Calculated properties

HSE06 predicts that ZnCdGa4O8 (C2/m) has a ρ of 6.406 g/cm³, an average nearest-neighbor distance ⟨dNN⟩ of 1.930 Å, a unit cell dimension a of 10.26 Å, a unit-cell edge length b of 6.047 Å, a unit-cell edge length c of 5.906 Å and a lattice parameter β (conventional cell) of 124.2 °.
PBEsol gives AuCuF6 (R-3) (+4.5% shear strain between [0001] and [11-20]) a lowest zone-centre optic mode frequency (negative when imaginary) of 51.51 cm^-1.
PBEsol predicts that AgZnAsO4 (I-4) (under biaxial strain of -0.75% in the (001) plane) has a lowest zone-centre optic mode frequency (negative when imaginary) of 44.05 cm^-1, a mean clamped-ion dielectric constant of 3.944 and a static refractive index n(0) averaged over directions of 1.986.
PBEsol predicts that NiSi (Pmmn) has a lowest zone-centre optic mode frequency (negative when imaginary) of 181.7 cm^-1.
HSE06 predicts that HfZrGe2O8 (Cm) has a calculated minimum direct band gap of 5.845 eV.
HSE06 predicts that In2Ga2AsSb2P (Pm) has an atomic volume of 27.7 Å³/atom.
r2SCAN predicts that Ta4GeC2P (P-6m2) has an electrical resistivity at 300 K of 21.7 micro-ohm cm.
HSE06 gives rutile CrO2 (remark: not the ground state; doubtful) a calculated minimum direct band gap of 1.445 eV.
PBEsol gives KBiTi2O6 (P4mm) a ΔEf of -2.51 eV/atom.
PBEsol predicts that In4AlAs2P3 (Imm2) has a polycrystalline longitudinal sound velocity of 4.762 km/s, a speed of sound (shear waves, polycrystal) of 2.590 km/s and a θD from the mean sound velocity of 292.8 K.
PBEsol gives cubic perovskite CsHgF3 (under biaxial strain of -2.4% in the (111) plane) an atomic volume of 18.9 Å³/atom. Measurements on unstrained CsHgF3 (Pm-3m) find a volume of 19.09 Å³/atom (diffraction).
HSE06 gives AlNbO4 (I41md) (+2.25% shear strain between [001] and [100]) a calculated minimum direct band gap of 3.767 eV, a strain energy per atom of 2.006 meV atom⁻¹ and a shearing stress of 2.763 GPa.
PBEsol predicts that NbAuAl2 (P4/mmm) has a K0 of 155 GPa.
optPBE-vdW predicts that Mg2Cd2HgSeTe4 (Cm) has a ΔEf of -0.59 eV/atom.
HSEsol gives TaTi2SiC4 (P3m1) (uniaxial strain ε = -2.4% along [0001]) a density of states N(E) averaged over approximately EF ± 0.2 eV of 0.187 states/eV per atom, a strain energy per atom of 4.739 meV atom⁻¹ and a σ_uniaxial (tensile > 0) of -4.900 GPa.
HSE06 predicts that ScZrZn4Ga2 (P-6m2) has a calculated energy gap of 0.00 eV.
HSE06+D3(BJ) predicts that ZnAsSe2S (P-1) (remark: doubtful) has a conduction-band effective mass of 0.20 m_e.
PBEsol gives Li2YScSeS3 (Pm) a ΔEf of -1.82 eV/atom.
HSE06 predicts that LaGaSe2 (P2_1) (remark: without LO-TO splitting) has a highest phonon wavenumber at q = 0 (without LO–TO splitting) of 230 cm^-1.
r2SCAN gives In4P2NSb (Pmm2) an atomic volume of 24.7 Å³/atom.
OFR2 predicts that TiW2N3 (R32) has a ΔEf of -1.00 eV/atom.
MACE-MPA-0 (machine-learned potential) predicts that A15 Ta3Au (Pm-3n) has a lowest zone-centre optic mode frequency (negative when imaginary) of 52.91 cm^-1.
PBEsol predicts that PdAuIn2 (P-3m1) has a c13 of 78.94 GPa, a c33 of 193.2 GPa, a c44 of 38.60 GPa, a Drude plasma energy ħω_p averaged over directions of 7.492 eV, an unscreened plasma energy in the basal plane of 8.293 eV and an ωp ∥ c of 5.550 eV.
r2SCAN predicts that Ba4SbP (Cmcm) has a ρ of 4.874 g/cm³, an average nearest-neighbor distance ⟨dNN⟩ of 3.414 Å, a unit cell dimension a of 7.192 Å, a unit-cell edge length b of 18.34 Å, a unit-cell edge length c of 7.251 Å and an average nearest-neighbor distance around Sb (CN = 9) of 3.621 Å.